First-principles data

Within r2SCAN, TaNbCu3Al3 [P4mm] (-3% biaxial strain in the (001) plane) is found to have a volume of 14.2 Å³/atom.

Within PET-OMAD-S (machine-learned potential), Hg3Zn4S7 [I-4m2, no. 119] is found to have a volume of 21.6 Å³/atom.

Cs2LiSbCl6 [Fm-3m, no. 225] was studied in r2SCAN, where its volume equals 28.9 Å³/atom.

RbSrCaO6I [R3] (at 10 GPa) was studied in PBEsol0, where its volume equals 13.9 Å³/atom.

Within r2SCAN, Mg4LaSi3 [P4/mmm] is found to have a volume of 21.4 Å³/atom.

Within HSE06, IrSn2 [I4/mcm, no. 140] is found to have a volume of 19.6 Å³/atom. Experimentally, IrSn2 (Fm-3m) has a volume of 21.22 Å³/atom (diffraction).

Within r2SCAN, In3Al4P7 [R3m, no. 160] (uniaxially strained by +2.4% along [1-100]) is found to have a volume of 22.9 Å³/atom.

Within HISS, In5P2Bi3 [I-4m2, no. 119] is found to have a volume of 32.0 Å³/atom.